Computed values

When InGaS2 in P-1 is calculated with r²SCAN+rVV10, the volume is 22 A^3/atom.
When BaIn2 in Imma is calculated with r²SCAN, the ρ(300 K) for 8 nm × 8 nm wire from r2SCAN is 69.4 μΩ-cm.
When ScAuAl in P-62c is calculated with r²SCAN, the volume is 18 A^3/atom.
We ran r²SCAN on Nb2RuH in I4/mcm and found that its energy above the convex hull of competing phases is 96 meV per atom and its total DOS at the Fermi energy is 0.69 per eV per atom.
We ran G0W0 with spin-orbit coupling on Ba2Zn3As2O2 in I4/mmm and found that its calculated bandgap is 1.1 eV.
When Cs4TeO5 in I4 is calculated with HSE06, the calculated bandgap is 3.4 eV.
When TlSeH in P4/nmm is calculated with r²SCAN, the CBM effective mass is 0.46 m_e.
When NaAl2 in Imma is calculated with r²SCAN, harmonic, the lowest zone-center optical phonon frequency from r2SCAN (imaginary modes shown as negative) is 130 cm^-1, the largest vibrational wavenumber at the Brillouin-zone centre (r2SCAN, LO shift omitted) is 315 cm^-1, the min. cell-doubling phonon freq. (r2SCAN, imaginary as negative) is -53 cm^-1, the phonon ω_min (r2SCAN, negative if imaginary, else 0) is -53 cm^-1 and the highest lattice vibrational frequency from the r2SCAN meta-GGA is 315 cm^-1.
When LiBiO2 in Pccm is calculated with r²SCAN, the volume is 14 A^3/atom. As measured, LiBiO2 (Ibam) has a volume of 14.51 Å³/atom (diffraction).
When ZrV2O6F2 in P-3m1 is calculated with r²SCAN, the calculated bandgap is 3.0 eV.
We ran HSE06 on half-Heusler HfCoBi and found that its calculated smallest direct gap is 2.02 eV.
When Na3TaO4 in P2/c is calculated with r²SCAN+rVV10, the mass density is 5.49 g cm⁻³, the energy above the convex hull of competing phases is -102 meV per atom and the E_coh is 5.44 eV per atom.